DFT results

We ran r2SCAN on Bi replacing Ge (Bi_Ge) in Ge3Si3N8 in R3, #146 (1 out of 6) and found that its lattice constant a is 9.470 Å, its lattice constant c is 5.874 Å, its mean distance from the doped site to its 4 nearest neighbours is 2.156 Å and its change in volume per atom is 4.933 %.

We ran optB88-vdW on Au substituting for Ir in Y2IrRh in Fm-3m (1 in 8) (remark: doubtful: it includes the strain energy of another functional's geometry) and found that its substitution energy is 0.15 eV.

When the (100) surface of YGa4 in Imma (8.8 Å film) is calculated with HSE06, the work function is 3.97 eV.

We ran r2SCAN on Cs3Rb3Bi2 in P3m1 and found that its volume is 55.1 Å³/atom.

When a neutral vacancy on the Si sublattice (V_Si) (site 5 of 5) in SnSi5C4Ge2 in Pmm2, #25 (vs. pure elements, 48 atoms/cell) is calculated with PBEsol, the formation energy is -1.86 eV.

We ran HSE06 on the (100) surface of Ir4CuGa3 in I4/mmm, #139 (4.2 Å thick) and found that its density of states within about 0.2 eV of the Fermi level is 0.563 states/eV per atom.

When Te replacing Br (Te_Br) (site 2 of 2) in FeZrBr6 in C2/m, #12 (1 out of 24) is calculated with LDA (remark: doubtful: the run may have ended in a false, metastable or unconverged electronic or spin state), the largest spin moment on one atom is 3.351 μB.

We ran PET-MAD-S 1.6 (machine-learned potential) on Ca4Zn2Al in R-3m, #166 and found that its shear modulus (Hill average) is 20.58 GPa, its Young's modulus (Hill average) is 49.98 GPa, its elastic constant C11 is 57.05 GPa, its elastic constant C12 is 21.46 GPa, its elastic constant C13 is 11.31 GPa and its elastic constant C33 is 60.26 GPa.

When Fe5Co3PdNi in P4mm, #99 is calculated with r2SCAN (remark: doubtful: it relaxed to a cell whose proportions differ from the given one's by over 8%), the transverse speed of sound in a polycrystal is 2.741 km/s and the elastic Debye temperature is 401.0 K.

When Hg2ZnS3 in Cmc21, #36 is calculated with optB88-vdW (remark: doubtful: the gap is so narrow that the bands may be inverted), the electron effective mass is 0.03 m_e.

We ran MACE-MPA-0 (machine-learned potential) on GdFeO3-type LaTiO3 and found that its formation energy is -3.38 eV/atom.

When the (100) surface of TaNb2W8 in C2/m, #12 (7.8 Å thick) is calculated with r2SCAN+rVV10, the surface energy is 3.83 J/m2.

When a neutral Ge-on-Zr antisite (Ge_Zr) (site 1 of 2) in Zr2TiGeO8 in P1, #1 (36 atoms per supercell) is calculated with HSE06, the computed widest gap near the Fermi level is 4.557 eV and the computed gap between filled and empty levels is 4.557 eV.

When a neutral vacancy on the Al sublattice (V_Al) in Pt2CuAl2 in P4/mbm, #127 (30 atoms per supercell) is calculated with vdW-DF-cx, the density of states within about 0.4 eV of the Fermi level is 0.263 states/eV per atom.

We ran LDA on C replacing N (C_N) in U2N2Te in I4/mmm, #139 (1 out of 10) and found that its density of states within about 0.4 eV of the Fermi level is 1.818 states/eV per atom, its spin polarisation near the Fermi level is 80.50 %, its net spin moment of the cell is 18.91 μB and its largest spin moment on one atom is 1.441 μB.

We ran r2SCAN on WCoRh7 in Fmm2, #42 and found that its computed band gap is 0.00 eV.

We ran TASK on Cu substituting for Pd in PbPdF4 in I4/mcm (1 in 4) and found that its net spin moment of the cell is 1 μB and its largest spin moment on one atom is 0.750 μB.

When Sb substituting for Te (site 4 of 4) in Pb4SnSTe4 in Cm (1 in 12) is calculated with r2SCAN+rVV10, the lattice constant a is 7.770 Å, the lattice constant b is 4.508 Å, the lattice constant c is 18.43 Å, the mean distance from the doped site to its 6 nearest neighbours is 3.070 Å and the change in volume per atom is -0.048 %.

We ran PBEsol on a neutral vacancy on the Sb sublattice (V_Sb) (site 1 of 4) in In6AlSb7 in Imm2, #44 (vs. pure elements, 28 atoms/cell) and found that its formation energy is 2.12 eV.

When a neutral H interstitial in La2Sc2In2O in I4/mmm (35-atom cell) is calculated with r2SCAN, the largest shift of a host atom is 0.160 Å.

We ran PBEsol on CrB-type MnB and found that its volume is 8.1 Å³/atom. When MnB (Pnma) is measured, the volume is 8.58 Å³/atom (diffraction).

When ZnAl3 in C2/m, #12 is calculated with r2SCAN, the transverse speed of sound in a polycrystal is 3.119 km/s and the elastic Debye temperature is 416.0 K.

We ran PBEsol on the (001) surface of NbPt6Ni2 in C2/m, #12 (11.5 Å thick) and found that its surface energy is 2.25 J/m2.

When the (010) surface of La6P5S in C2/m, #12 (18.9 Å thick) is calculated with HSE06, the computed band gap is 0.00 eV.